Computed values

Compound & Space group & Case & Functional & Remark & Electron band mass [m₀] & observed \\
\hline
ordered Ge$_{2.5}$Si$_{0.5}$N$_{4}$ & #6 & -2% biaxial strain parallel to (100) & DFT (PBEsol) & - & 0.30 & - \\
HfZr3O8 & P-42m & -1% biaxial strain in the (110) plane & DFT (PBE) & - & 0.80 & - \\
Bi1 Nb1 O6 Sr2 & #25 & - & DFT (PBEsol) & - & 1.80 & - \\
molybdite (molybdenum(VI) oxide) & - & under +3.6% shear between [010] and [100] & rev-vdW-DF2 & - & 0.94 & - \\
ordered Mg$_{0.6}$Zn$_{0.4}$O & #12 & -1.6% biaxial strain parallel to (001) & PBE+D4 & - & 0.28 & - \\
lead(II) selenide & - & ultrathin sheet, strained +2% along both in-plane axes & DFT (PBEsol) & - & 0.12 & - \\
Ge1 O6 Si2 & #5 & +1% biaxial strain parallel to (001) & PBE+D3(BJ) & - & 0.66 & - \\
BTO & #38 & - & DFT-LDA & - & 0.67 & BaTiO3 (phase not stated): electron mass = 10 m_e (smallest effective mass, slightly oxygen-deficient) \\
Be3 Cd3 S5 Se1 & #156 & +1% [0001] uniaxial strain & GLLB-SC & - & 0.28 & - \\
TiO2-II & Pbcn & - & DFT (PBEsol) & doubtful & 1.95 & TiO2 (anatase, I41/amd): electron mass = 1 m_e (smallest effective mass, slightly oxygen-deficient) \\
PtPdSe3S & P21 & - & rev-vdW-DF2 & - & 0.42 & - \\
ordered Zn$_{0.5}$Cd$_{0.5}$In$_{2}$Se$_{4}$ & #5 & - & DFT (PBEsol) & - & 0.09 & - \\
ferroelectric LiTaO3 & R3c & - & DFT (PBEsol) & doubtful & 0.93 & - \\
zinc-blende cuprous chloride & #216 & - & PBEsol+D3(BJ) & - & 0.21 & electron mass = 0.5 m_e (quoted handbook value) \\
α-cristobalite SiO2 & P41212 & -1.2% uniaxial strain along [100] & DFT (PBEsol) & - & 0.54 & SiO2 (amorphous): electron mass = 0.5 m_e (film, tunnelling effective mass, thermally grown thin oxide, Fowler-Nordheim tunnelling) \\
scandium aluminate & #155 & - & revTPSS & - & 1.74 & - \\
Ge1 Rb2 Se3 & #12 & -0.8% [001] uniaxial strain & DFT (PBEsol) & - & 0.96 & - \\
TlPbI3 & Pm-3m & - & SCAN & - & 0.16 & - \\
Ga1 In1 O3 & #155 & +2% biaxial strain in (0001), no Poisson relaxation & DFT (PBEsol) & - & 0.16 & - \\
ordered Mg$_{0.5}$Zn$_{0.5}$Se & #160 & - & DFT-LDA & - & 0.12 & - \\
ordered ZnS$_{0.875}$Se$_{0.125}$ & #156 & - & mBJ & - & 0.27 & - \\
rock-salt strontium telluride & - & -0.8% biaxial strain parallel to (001) & DFT (PBEsol) & doubtful & 0.32 & - \\
24R-silicon carbide & - & +3% biaxial strain in (0001), no Poisson relaxation & vdW-DF & - & 0.44 & unstrained SiC (α, wurtzite, P63mc): electron mass = 0.6 m_e \\
ordered Ta$_{0.5}$Nb$_{0.5}$N & #5 & - & WC & doubtful & 0.48 & - \\